compound, space group, system, theory, volume [Å³/atom], observed
D022 NbAl3, I4/mmm, -, PET-MAD-S 1.6 (machine-learned potential), 15.8, -
Sc2HfInC, P4/mmm, -, PBEsol, 18.0, -
rock-salt lead selenide, Fm-3m, "biaxial ε∥ = -1%, (110) plane", vdW-DF-cx, 29.0, "unstrained PbSe (Fm-3m): volume 28.67 Å³/atom (298 K, diffraction)"
HfSeTe, F-43m, -, PBEsol, 27.5, -
ordered Si0.3Ge0.7, R3m, "biaxial ε∥ = -1%, (0001) plane", PET-OMat-S (machine-learned potential), 22.3, -
chalcopyrite copper aluminum diselenide, -, "biaxial ε∥ = -1%, (100) plane", SevenNet-0 (machine-learned potential), 22.1, unstrained CuAlSe2 (I-42d): volume 21.54 Å³/atom (diffraction)
Na2MoO2Se2, C2/c, -, PBEsol, 21.6, -
Cd2Ge2As3P, C2, -, PET-MAD-S 1.6 (machine-learned potential), 24.5, -